Calculated properties

We ran r2SCAN on Ca2Cu9Zn8(10-10) (R-3m, rhombohedral) and found that its workfunction is 3.94 eV.
We ran r2SCAN on the (001) surface of MnNiAs (P4/nmm) and found that its workfunction is 3.86 eV.
We ran r2SCAN on B5ThY(100) (P2_1/c, monoclinic) and found that its workfunction is 4.60 eV.
When the (102) surface of CuZnS2 (I-42d) is calculated with r2SCAN, the workfunction is 6.04 eV.
We ran r2SCAN on BeGeHf(10-11) (P6_3/mmc, hexagonal) and found that its workfunction is 3.83 eV.
When Al2NSc6(110) (Fm-3m, cubic) is calculated with r2SCAN, the workfunction is 3.38 eV.
When the (0001) surface of YVB4 (P6/mmm) is calculated with r2SCAN, the workfunction is 3.46 eV.
We ran r2SCAN on VW4(01-15) (R-3m, rhombohedral) and found that its workfunction is 4.81 eV.
When the (10-1) surface of Ca6RuBi2 (P21/c) is calculated with r2SCAN, the workfunction is 2.75 eV.
We ran r2SCAN on Ga2Sc(011) (Imma, orthorhombic) and found that its workfunction is 4.50 eV.
When the (100) surface of MgPt2Be2 (P42/mnm) is calculated with PBEsol, the workfunction is 3.53 eV.
When AsTeY2(10-14) (R-3m, rhombohedral) is calculated with r²SCAN+rVV10, the workfunction is 3.07 eV.
When C2TiV(10-10) (P6_3/mmc, hexagonal) is calculated with r2SCAN, the workfunction is 3.70 eV.
We ran r²SCAN+rVV10 on PdS6V2(40-1) (C2/m, monoclinic) and found that its workfunction is 5.89 eV.
When Bi2LiY(102) (P4/nmm, tetragonal) is calculated with r2SCAN, the workfunction is 3.92 eV.
We ran r2SCAN on PPtSi(100) (P2_1/c, monoclinic) and found that its workfunction is 5.31 eV.
We ran r2SCAN on Cu2Li4O(113) (P4/nmm, tetragonal) and found that its workfunction is 2.52 eV.
We ran r²SCAN+D4 on the (11-20) surface of Li6BiTe2 (P-3m1) and found that its workfunction is 3.76 eV.
When a (10-10)-oriented surface of tantalum carbide (TaC) (P6_3/mmc, hexagonal) is calculated with r2SCAN, the workfunction is 3.77 eV. Experimentally, TaC (Fm-3m) has a work function of 4.38 eV.
We ran PBEsol on N3ScZr2(10-13) (P-3m1, trigonal) and found that its workfunction is 2.22 eV.
We ran r2SCAN on ReTi2Zr6(10-10) (R-3, rhombohedral) and found that its workfunction is 4.02 eV.
When C3ScW2(10-11) (P6_3/mmc, hexagonal) is calculated with r2SCAN, the workfunction is 4.18 eV.
We ran r2SCAN on Dy2MgN6Ta2W(001) (Cmcm, orthorhombic) and found that its workfunction is 2.93 eV.
When GaIn2Mg5(112) (I4/mcm, tetragonal) is calculated with LDA, the workfunction is 3.94 eV.
We ran r2SCAN on the (110) surface of Ru2MnGe (Fm-3m) and found that its workfunction is 4.57 eV.
We ran r²SCAN+U on the (11-20) surface of Y4Ni3HfO14 (R-3m) (no spin) and found that its workfunction is 3.98 eV.
We ran r2SCAN on InO6PtTa(110) (P4_2nm, tetragonal) and found that its workfunction is 6.69 eV.
When the (0001) surface of SrBeSi (P63/mmc) is calculated with r2SCAN, the workfunction is 1.93 eV.
When AlBiSe2(01-18) (R-3m, rhombohedral) is calculated with r2SCAN, the workfunction is 4.87 eV.
When B2Co2Y(001) (I4/mmm, tetragonal) (spin-unpolarized) is calculated with PBEsol, the workfunction is 2.06 eV.
We ran r2SCAN on CaIn2Rh(010) (Cmcm, orthorhombic) and found that its workfunction is 2.81 eV.
We ran r2SCAN on O4Sc3(201) (Cmmm, orthorhombic) and found that its workfunction is 1.45 eV.